DFT results

hexagonal diamond Si (space group P63/mmc) | CHGNet 0.3.0 (machine-learned potential) | volume: 20 Å³ per atom; vs experimental value: Si (Fd-3m): volume 20.02 Å³/atom (298 K, diffraction)
monoclinic W2PtSi3 (space group Cm) | PET-OMAD-S (machine-learned potential) | volume: 14 Å³ per atom
Zr3SiO8 (space group Amm2) | GGA-PBE | volume: 11 Å³ per atom
Sr3Ti2ZrO9 (space group P4/mmm) | SevenNet-l3i5 (machine-learned potential) | volume: 13 Å³ per atom
MgZn4O5 (space group Cm), -3.6% biaxial strain in the (100) plane | rigid-ion Morse (force field) | volume: 11 Å³ per atom
InBP2 (space group P3m1) | GGA-PBE | volume: 19 Å³ per atom
trigonal Ta2NbCo9 (space group P-3m1), under 10 GPa | SevenNet-0 (machine-learned potential) | volume: 12 Å³ per atom
Rb2PdAgF6 (space group I4/mmm), -2% uniaxial strain along [001] | PET-MAD-S 1.6 (machine-learned potential) | volume: 16 Å³ per atom
rhombohedral Mn2ZrTiO6 (space group R3), under biaxial strain of +2.4% in the (0001) plane | GGA-PBEsol (remark: not the ground state) | volume: 12 Å³ per atom
rhombohedral Mg3Al2O6 (space group R3m), under biaxial strain of +0.8% in the (0001) plane | PET-MAD-S 1.6 (machine-learned potential) | volume: 11 Å³ per atom
Mg (space group Im-3m) | PBE+D3(BJ) | volume: 22 Å³ per atom; vs experimental value: Mg (P63/mmc): volume 23.24 Å³/atom (diffraction)
Ga3AlP2As2 (space group Amm2), +1.2% uniaxial strain along [010] | GFN1-xTB (tight binding) | volume: 23 Å³ per atom
wurtzite InN (space group P63mc) | r2SCAN+SOC | volume: 16 Å³ per atom; vs experimental value: volume 15.39 Å³/atom (diffraction)
tetragonal SiIn (space group I-4m2), under 2 GPa | PW91 | volume: 21 Å³ per atom
trigonal In2Ga3AuBi6 (space group P3m1) | PET-OMAD-S (machine-learned potential) | volume: 34 Å³ per atom
orthorhombic Fe2Ni (space group Cmcm) | GGA-PBE | volume: 11 Å³ per atom
orthorhombic Si3Ge5 (space group Pmm2), under biaxial strain of -0.75% in the (100) plane | PET-OMat-S (machine-learned potential) | volume: 22 Å³ per atom
β-titanium tribromide (space group P63/mcm), under biaxial strain of +1.2% in the (0001) plane | PBE+D3(BJ) | volume: 28 Å³ per atom; vs experimental value: unstrained TiBr3 (R-3): volume 28.21 Å³/atom (diffraction)
InAlPSb (space group R3m), at 3 GPa | GGA-PBEsol | volume: 26 Å³ per atom
Al4SbPAs2 (space group Pm), -3% biaxial strain in the (001) plane | GGA-PBEsol | volume: 23 Å³ per atom
rock-salt LaTe (space group Fm-3m) | r²SCAN | volume: 34 Å³ per atom; vs experimental value: volume 32.91 Å³/atom (diffraction)
trigonal Co2PtSi6 (space group P-3m1) | GGA-PBE | volume: 14 Å³ per atom
tetragonal BaAl2TiO6 (space group P4/mmm) | MACE-MPA-0 (machine-learned potential) | volume: 11 Å³ per atom
Cu2IrGa (space group Fm-3m) | PET-OMat-S (machine-learned potential) | volume: 13 Å³ per atom
orthorhombic W2MoSi6 (space group C222), under biaxial strain of +1% in the (001) plane | CHGNet 0.3.0 (machine-learned potential) | volume: 14 Å³ per atom
trigonal Ge9Si7 (space group P3m1), under biaxial strain of +1.5% in the (10-10) plane | Tersoff (force field) | volume: 22 Å³ per atom
hexagonal Mg2Zn (space group P-62m) | revPBE | volume: 20 Å³ per atom
MoVP2I2 (space group P-6m2), at 1 GPa | LDA (remark: doubtful) | volume: 21 Å³ per atom
tetragonal Sn2FeNbO6 (space group P4/mmm) | MACE-MPA-0 (machine-learned potential) | volume: 13 Å³ per atom
hexagonal nickel monophosphide (space group P63/mmc) | GGA-PBE | volume: 13 Å³ per atom; vs experimental value: NiP (Pbca): volume 12.72 Å³/atom (diffraction)
tetragonal Ti2Hf2VN5 (space group I4mm) | GGA-PBEsol | volume: 10 Å³ per atom
tetragonal PTO | SCAN (remark: doubtful: it relaxed to a cell whose proportions differ from the given one's by over 8%) | volume: 13 Å³ per atom; vs experimental value: volume 12.66 Å³/atom (90 K, diffraction)